{"formula": "delta-molybdenum mononitride", "sg": "P6₃mc", "expt.": "a = 5.725, c = 5.608 Å (hexagonal, N superlattice); MoN (hexagonal): density = 9.18 g/cm³ (theoretical density)", "xc": "DFT-PBE", "a [Å]": 5.745, "unit cell dimension c [Å]": 5.672, "D_calc [g/cc]": 9.009, "mean nearest-neighbour distance [Å]": 2.150, "minimum first-shell distance around N [Å]": 2.136, "longest N–X distance (X = first-shell neighbor) [Å]": 2.228}
{"formula": "AlB₂N₃", "sg": "P6₃/mmc", "case": "P = 3 GPa", "xc": "PBE+D3(BJ)", "a [Å]": 2.753, "unit cell dimension c [Å]": 18.87, "D_calc [g/cc]": 2.430, "mean nearest-neighbour distance [Å]": 1.589, "minimum first-shell distance around Al [Å]": 1.589, "longest Al–X distance (X = first-shell neighbor) [Å]": 1.589}
{"formula": "HfSiC2", "sg": "R3m", "case": "+1.5% uniaxial strain along [1-100]", "xc": "DFT-PBE", "a [Å]": 3.344, "unit cell dimension c [Å]": 16.74, "D_calc [g/cc]": 7.151, "mean nearest-neighbour distance [Å]": 1.977, "minimum first-shell distance around Hf [Å]": 2.110, "longest Hf–X distance (X = first-shell neighbor) [Å]": 2.222}
{"formula": "Ba2FeVO6", "sg": "Pmm2", "case": "-4.5% biaxial strain in the (100) plane", "xc": "DFT-PBEsol", "a [Å]": 3.977, "b lattice parameter [Å]": 7.682, "unit cell dimension c [Å]": 3.779, "D_calc [g/cc]": 6.867, "mean nearest-neighbour distance [Å]": 2.050, "minimum first-shell distance around V [Å]": 1.847}
{"formula": "SiGe₃", "sg": "P4̄m2", "xc": "DFT-PBEsol", "a [Å]": 3.963, "unit cell dimension c [Å]": 5.601, "D_calc [g/cc]": 4.643, "mean nearest-neighbour distance [Å]": 2.417}
{"formula": "MnNi₃F₈", "sg": "P2/m", "case": "ε_biax = -2.4% in the (001) plane", "xc": "DFT-PBEsol", "a [Å]": 4.573, "b lattice parameter [Å]": 3.016, "unit cell dimension c [Å]": 9.681, "D_calc [g/cc]": 4.763, "mean nearest-neighbour distance [Å]": 1.995, "minimum first-shell distance around F [Å]": 1.983}
{"formula": "GeSi₅N₈", "sg": "R3̄m", "xc": "DFT-PBEsol", "a [Å]": 5.528, "unit cell dimension c [Å]": 13.61, "D_calc [g/cc]": 4.498, "mean nearest-neighbour distance [Å]": 1.817, "minimum first-shell distance around Si [Å]": 1.778, "longest Si–X distance (X = first-shell neighbor) [Å]": 1.909}
{"formula": "TlTaS₃", "sg": "Pnma", "case": "+2.25% uniaxial strain parallel to [100]", "expt.": "TlTaS3 (Pnma): a = 9.228, b = 3.503, c = 14.209 Å (diffraction, on the paper's own axes)", "xc": "DFT-r2SCAN", "a [Å]": 9.535, "b lattice parameter [Å]": 3.518, "unit cell dimension c [Å]": 14.26, "D_calc [g/cc]": 6.685, "mean nearest-neighbour distance [Å]": 2.513, "minimum first-shell distance around S [Å]": 2.240}